crystal, symmetry, system, experimental value, method, remark, result
NiAs-type TiS, -, "ε_[0001] = +1%, uniaxial", unstrained TiS (P63/mmc): volume 15.18 Å³/atom (diffraction), DFT (PBE), -, V/N 14.9 A^3/atom
ordered ZnS0.6Se0.4, "R3m, no. 160", under 3 GPa pressure, -, PBEsol+D3(BJ), -, V/N 19.2 A^3/atom
In3Br2I, "P-6m2, no. 187", -, -, MS2, doubtful: it includes the strain energy of another functional's geometry, E_form -0.50 eV/atom
TiCu, "R-3m, no. 166", -, -, PET-OMat-S (machine-learned potential), -, relative total energy (P-6m2 phase taken as zero) 0.58 meV/atom
Mg6ZnSe7, "R-3m, no. 166", -, -, DFT (PBE), -, directional harmonic mean hole mass ⟨1/mh*⟩⁻¹ 0.675 m₀
Mg4Zn3O7, "R3m, no. 160", ε_biax = -0.5% in the (0001) plane, -, rigid-ion Morse (force field), -, V/N 9.3 A^3/atom
Ca2Mg4AsBi3, "Cm, no. 8", "ε_[001] = +2.4%, uniaxial", -, DFT (PBE), -, computed band gap Eg 0.34 eV
spinel Co3S4, -, "under biaxial strain of +2% in the (001) plane, other dimensions fixed", -, PET-MAD-S 1.6 (machine-learned potential), -, strain energy 10.34 meV/atom; direction-averaged in-plane stress σip (positive for tension) 5.574 GPa
Sr2FeNiO6, "P4/mmm, no. 123", -, -, MACE-MPA-0 (machine-learned potential), -, VRH shear modulus G 70.20 GPa; Hill-averaged Young's modulus 178.2 GPa; stiffness matrix element C11 215.9 GPa; stiffness matrix element C12 82.94 GPa; stiffness matrix element C13 91.41 GPa; stiffness matrix element C33 194.9 GPa
TbYNi4, F-43m, "+2% biaxial strain in the (001) plane, other dimensions held", -, DFT (PBEsol), -, magnetic moment per atom 1.00 μ_B/atom
MgCuO2, "P4mm, no. 99", under 4 GPa pressure, -, rev-vdW-DF2, -, a 3.872 Å; lattice parameter c 9.539 Å; density 4.176 g/cm3; mean distance to the closest neighbouring atom 1.948 Å; shortest bond length from O to its first coordination sphere 1.940 Å; distance from oxygen to the furthest atom in its first coordination sphere 1.955 Å
B2 MgSc, Pm-3m, -, -, MACE-MPA-0 (machine-learned potential), -, V/N 23.2 A^3/atom
ordered Al0.5Sc0.25In0.25N, "P2/m, no. 10", "+2.4% strain along [001], no Poisson relaxation", -, DFT (PBEsol), -, electron effective mass m* 0.39 m₀
Cr3Si, "Pm-3n, no. 223", ε_biax = +2% in the (110) plane, -, PET-OMat-S (machine-learned potential), -, strain energy 12.55 meV/atom; direction-averaged in-plane stress σip (positive for tension) 8.487 GPa
Fe7Co4Ni3, Pm, -, -, DFT (PBE), -, DOS near EF (about ±0.4 eV) 1.015 states/eV per atom; electron spin polarization in an energy window around EF -44.07 %; largest on-site spin moment 2.566 Bohr magnetons
WTi4C5, R-3m, +3.6% uniaxial strain along [0001], -, DFT (PBE), -, V/N 10.4 A^3/atom
WRu2Al, "Fm-3m, no. 225", -, -, r2SCAN meta-GGA, -, V/N 14.1 A^3/atom
ScBN2, "P4/mmm, no. 123", -, -, DFT (PBE), -, lowest Γ-point phonon frequency excluding acoustic modes (imaginary reported as negative) -742.7 cm⁻¹
ordered SnS0.5Se0.5, "P21/m, no. 11", -, -, rev-vdW-DF2, -, density 5.576 g/cm3; mean distance to the closest neighbouring atom 2.700 Å; a 4.411 Å; length of lattice vector b 4.111 Å; lattice parameter c 11.45 Å; conventional unit cell angle β 90.02 °
CuBS2, "I-42d, no. 122", -, -, GLLB-SC, -, electron effective mass m* 0.43 m₀
MgCu2, Fd-3m, -, melting point 800 °C (cooling curves), DFT (PBEsol), -, DOS near EF (about ±0.2 eV) 0.408 states/eV per atom; m.p. 1167 K
ordered Sn0.2Si0.8C, "Cm, no. 8", "ε_[010] = +1%, uniaxial", -, PBEsol+D3(BJ), -, computed band gap Eg 1.06 eV
ordered Si2.5Ge0.5C2, "Imm2, no. 44", -, -, TPSS, doubtful: it includes the strain energy of another functional's geometry, E_form -0.07 eV/atom
BaAlBO3F2, P-62c, -1% biaxial strain in the (0001) plane, -, DFT (PBEsol), -, electron effective mass m* 0.45 m₀